Crystal, Space group, Method, Width of each of Ce³⁺'s two emission bands at 300 K [meV]
SrB2S4, R-3, a calculation of Ce³⁺'s light (PBEsol ΔSCF and a learned potential's force constants), 226
Ca2(PF6)2ClF, P-1, a calculation of Ce³⁺'s light (PBEsol ΔSCF and a learned potential's force constants), 158
tetragonal Rb₂LaBrF₄, No. 123, a calculation of Ce³⁺'s light (PBEsol ΔSCF and a learned potential's force constants), 155
hexagonal CaYSi₄N₇, No. 173, a calculation of Ce³⁺'s light (PBEsol ΔSCF and a learned potential's force constants), 361